Computed values

| formula | space group | system | functional | remark | result | experiment |
|---|---|---|---|---|---|---|
| Pb2SiGeC4 | P3m1 | 2 + 2 superlattice | DFT (PBE) | - | hole eff. mass (directional harmonic avg.) 0.156 m0 | - |
| YScAlInN4 | Cm | 1 + 1 superlattice | DFT (PBE) | - | hole eff. mass (directional harmonic avg.) 0.642 m0 | - |
| dibismuth tritelluride | - | 2D form, bilayer, one layer rotated by 180°, Te directly above Te | DFT-LDA | - | E<sub>vac</sub> − E<sub>VBM</sub> 5.3 eV | - |
| TiMoSiGe | P-6m2, #187 | 2/2 SL | DFT (PBE) | - | electronic DOS in a window of about ±0.4 eV centered on the Fermi energy 0.619 states/eV per atom | - |
| BiSbSeTe2 | - | sheet, two layers, turned 180°, Te over Bi | HSE06@PBE | doubtful | E<sub>vac</sub> − E<sub>VBM</sub> 5.6 eV | - |
| MoSSe | - | 2D form, two monolayers stacked with a 180° twist, sulfur over hollow sites | DFT (r2SCAN) | doubtful | EA 3.7 eV | - |
| MgAu<sub>3</sub> intermetallic | P6<sub>3</sub>/mmc, #194 | - | rev-vdW-DF2 | doubtful | electronic DOS in a window of about ±0.4 eV centered on the Fermi energy 0.305 states/eV per atom | - |
| TaSbNb2C2S2 | Pmm2 | 1 + 1 superlattice | AM05 | - | enthalpy of formation -0.4 eV atom⁻¹ | - |
| Cd<sub>3</sub>HgSeSTe<sub>2</sub> | P3m1, #156 | 1/1 SL | DFT-LDA | - | bulk modulus B<sub>0</sub> 51 GPa | - |
| Bi<sub>2</sub>FeRuO<sub>6</sub> (bismuth iron ruthenium oxide) | R3, #146 | 1/1 SL | revTPSS | - | electronic DOS in a window of about ±0.4 eV centered on the Fermi energy 0.633 states/eV per atom; degree of spin polarisation around E<sub>F</sub> 4.29 %; highest spin magnetic moment among all atomic sites 3.748 μB | - |
| CoPdNi<sub>2</sub>Ge<sub>2</sub>Si<sub>2</sub> | Pmm2, #25 | 2/2 SL | DFT (r2SCAN) | - | enthalpy of formation -0.2 eV atom⁻¹ | - |
| Cd<sub>2</sub>MgZnO<sub>4</sub> (cadmium magnesium zinc oxide) | P-4m2, #115 | 1/1 SL | MACE-MPA-0 (machine-learned potential) | - | atomic volume 14 A^3/atom | - |
| ZrCrN<sub>2</sub> (zirconium chromium nitride) | P4/mmm, #123 | - | TPSS | - | magnetic moment per atom 0.7 μB per atom | - |
| CuPt-ordered InGaSb2 | R3m | - | PET-OMAD-S (machine-learned potential) | - | enthalpy of formation -0.1 eV atom⁻¹ | - |
| ZnGeAsP | I2<sub>1</sub>2<sub>1</sub>2<sub>1</sub>, #24 | 1/1 SL | DFT (r2SCAN) | - | computed bandgap 1.2 eV | - |
| cadmium dichloride | - | 2D form, bilayer, one layer rotated by 180°, Cl directly above Cl | hybrid DFT (HSE06) | - | EA 3.7 eV | - |
| tantalum(III) nitride | I4<sub>1</sub>md, #109 | - | MACE-MPA-0 (machine-learned potential) | - | enthalpy of formation -1.0 eV atom⁻¹ | TaN (hexagonal): formation enthalpy = -251 kJ/mol (298 K) |
| silicon ditelluride | - | 2D form, bilayer, one layer rotated by 180°, Te directly above Te | DFT (PBEsol) | - | electronic DOS in a window of about ±0.2 eV centered on the Fermi energy 0.453 states/eV per atom | - |
| tungsten digermanide | I4/mmm, #139 | - | DFT (PBE) | - | mass density 11.80 g cm⁻³; mean nearest-neighbour distance 2.701 Å; a 3.343 Å; c 8.287 Å; mean separation ⟨d⟩ between germanium and its 10 closest neighbors 2.747 Å | density = 12.1 g/cm³ (MoSi2 type, X-ray density, Ge-rich limit of homogeneity range, X-ray powder diffraction), a = 3.32, c = 8.192 Å (powder, diffraction) |
| Ru<sub>2</sub>ZnSn intermetallic | P4/mmm, #123 | - | MS2 | - | computed bandgap 0.0 eV | - |
| rocksalt hafnium(III) nitride | - | - | DFT-LDA | - | atomic volume 11 A^3/atom | volume = 11.53 Å³/atom (diffraction) |
| Zn₄SeSTe₂ | P3m1 | 1/1 SL | Stillinger-Weber (force field) | - | bulk modulus B<sub>0</sub> 87 GPa | - |
| ordered HgSe<sub>0.5</sub>S<sub>0.5</sub> | P3m1, #156 | - | Stillinger-Weber (force field) | - | G<sub>VRH</sub> 21.30 GPa; Young's modulus E in the Hill approximation 57.09 GPa; elastic stiffness c11 89.76 GPa; elastic stiffness c12 46.86 GPa; elastic stiffness c13 42.13 GPa; elastic stiffness c33 93.58 GPa | - |
| bismuth sulphide | - | 2D form, bilayer, one layer rotated by 180°, S directly above S | HSE06+D3(BJ) | - | EA 5.1 eV | - |